Simulation summary

tetragonal NaRbH2 (P4/mmm, #123)
functional: PBE
calculated widest band gap in the vicinity of the Fermi level: 2.077 eV
calculated HOMO-LUMO energy gap ΔEHL: 2.077 eV

orthorhombic Ti2SnBa3O9 (Cmm2, #35), neutral O vacancy (V_O) (next to 1 Sn and 1 Ti), 30-atom cell
functional: r²SCAN+D3(BJ)-ATM
calculated widest band gap in the vicinity of the Fermi level: 1.881 eV
calculated HOMO-LUMO energy gap ΔEHL: 1.881 eV

trigonal AlIn2Sc3N6 (P3m1, #156)
functional: vdW-DF-cx
calculated widest band gap in the vicinity of the Fermi level: 1.560 eV
calculated HOMO-LUMO energy gap ΔEHL: 1.560 eV

hexagonal LiO (dilithium peroxide) (P-62m, #189)
functional: PBEsol
calculated widest band gap in the vicinity of the Fermi level: 1.918 eV
calculated HOMO-LUMO energy gap ΔEHL: 1.918 eV
experiment: LiO (P63/mmc): optical gap = 3.0 eV (powder, 295 K, UV/Vis diffuse reflectance)

monoclinic GeSi2O6 (C2, #5), Ga at the Ge position (Ga_Ge), 1 in 4
functional: HSE06+D3(BJ)
calculated widest band gap in the vicinity of the Fermi level: 5.829 eV
calculated HOMO-LUMO energy gap ΔEHL: 0.421 eV
total spin magnetic moment of the cell: 1 μ_B
largest local magnetic moment (spin contribution): 0.206 μ_B

tetragonal MoWO6 (P4cc, #103), Nb at the W position (Nb_W), 1 in 4
functional: HSE03
calculated widest band gap in the vicinity of the Fermi level: 0.560 eV
calculated HOMO-LUMO energy gap ΔEHL: 0.000 eV

trigonal Sn2Zr2S7Se (P3m1, #156), Ga at the Sn position (Ga_Sn) (site 2 of 2), 1 in 6
functional: optB86b-vdW
calculated widest band gap in the vicinity of the Fermi level: 0.512 eV
calculated HOMO-LUMO energy gap ΔEHL: 0.000 eV

rhombohedral AlInO3 (R32, #155), Pb at the In position (Pb_In), 1 in 8
functional: LDA
calculated widest band gap in the vicinity of the Fermi level: 1.231 eV
calculated HOMO-LUMO energy gap ΔEHL: 0.000 eV

monoclinic La2O2Se (lanthanum oxyselenide) (C2/m, #12), neutral O vacancy (V_O), under +1% of biaxial strain in the (10-10) plane, 30-atom cell
functional: HSE06@PBE
calculated widest band gap in the vicinity of the Fermi level: 2.281 eV
calculated HOMO-LUMO energy gap ΔEHL: 0.780 eV

rhombohedral Sn2ZnMgO6 (R3, #146), neutral antisite Sn on the Zn sublattice (Sn_Zn), 40-atom cell
functional: HSE06@PBE
calculated widest band gap in the vicinity of the Fermi level: 2.836 eV
calculated HOMO-LUMO energy gap ΔEHL: 1.314 eV

monoclinic Ge2STe (Cm, #8), Cu at the Ge position (Cu_Ge) (site 4 of 4), 1 in 16
functional: r2SCAN
calculated widest band gap in the vicinity of the Fermi level: 0.429 eV
calculated HOMO-LUMO energy gap ΔEHL: 0.000 eV

Mo2S3Te (P3m1)
functional: PBE0
calculated widest band gap in the vicinity of the Fermi level: 1.502 eV
calculated HOMO-LUMO energy gap ΔEHL: 1.502 eV

triclinic ZnSiO3 (zinc metasilicate) (P-1, #2)
functional: PBEsol+D3(BJ)
calculated widest band gap in the vicinity of the Fermi level: 3.034 eV
calculated HOMO-LUMO energy gap ΔEHL: 3.034 eV

trigonal ZnS (zinc(II) sulfide) (P3m1, #156), Cl at the S position (Cl_S) (site 8 of 8), 4.17% Cl
functional: PBE
calculated widest band gap in the vicinity of the Fermi level: 1.686 eV
calculated HOMO-LUMO energy gap ΔEHL: 0.000 eV
experiment: undoped ZnS (phase not stated): band gap = 3.54 eV (298 K)

MgZnO2 (P-4m2), neutral O vacancy, 32-atom cell
functional: PBEsol
calculated widest band gap in the vicinity of the Fermi level: 2.086 eV
calculated HOMO-LUMO energy gap ΔEHL: 2.086 eV
experiment: Mg0.5Zn0.5O (alloy): band gap = 4.5 eV (film, metastable solid solution)

orthorhombic Zr3HfO8 (Pmm2, #25), neutral O vacancy (V_O) (site 1 of 6), 24-atom cell
functional: HSE06@PBE
calculated widest band gap in the vicinity of the Fermi level: 3.569 eV
calculated HOMO-LUMO energy gap ΔEHL: 1.978 eV

AlN (aluminium nitride)
functional: PBE
calculated widest band gap in the vicinity of the Fermi level: 4.243 eV
calculated HOMO-LUMO energy gap ΔEHL: 4.243 eV
experiment: band gap = 6.02 eV (wurtzite, 298 K)

monoclinic InScSi2O7 (C2, #5), Sb at the Si position (Sb_Si), 1 in 6
functional: PBEsol
calculated widest band gap in the vicinity of the Fermi level: 1.986 eV
calculated HOMO-LUMO energy gap ΔEHL: 0.029 eV

tetragonal Zn2CdS3 (I-4m2, #119), neutral O interstitial defect (O_i), 30-atom cell
functional: r2SCAN
calculated widest band gap in the vicinity of the Fermi level: 1.972 eV
calculated HOMO-LUMO energy gap ΔEHL: 1.972 eV

rhombohedral ScSbSe2Te (R3m, #160), I at the Se position (I_Se) (6-fold site), 1 in 14
functional: PBE+D3(BJ)
calculated widest band gap in the vicinity of the Fermi level: 0.457 eV
calculated HOMO-LUMO energy gap ΔEHL: 0.000 eV

hexagonal Tl3Br2I (P-6m2, #187)
functional: HSE06@PBE
calculated widest band gap in the vicinity of the Fermi level: 2.186 eV
calculated HOMO-LUMO energy gap ΔEHL: 2.186 eV

rhombohedral Y2O3 (yttrium(III) oxide) (R-3c, #167), neutral Li interstitial defect (Li_i), 30-atom cell
functional: HSE06@PBE
calculated widest band gap in the vicinity of the Fermi level: 4.748 eV
calculated HOMO-LUMO energy gap ΔEHL: 1.063 eV
total spin magnetic moment of the cell: 1 μ_B
largest local magnetic moment (spin contribution): 0.117 μ_B
experiment: undoped Y2O3 (bixbyite, Ia-3): band gap = 5.5 eV

2H delafossite silver cobaltite, neutral O vacancy (V_O), 32-atom cell
functional: PBEsol
calculated widest band gap in the vicinity of the Fermi level: 0.394 eV
calculated HOMO-LUMO energy gap ΔEHL: 0.394 eV

trigonal ZrO2 (zirconium oxide) (P-3m1, #164)
functional: PBE+D3(BJ)
calculated widest band gap in the vicinity of the Fermi level: 3.935 eV
calculated HOMO-LUMO energy gap ΔEHL: 3.935 eV
experiment: ZrO2 (phase not stated): band gap = 5.8 eV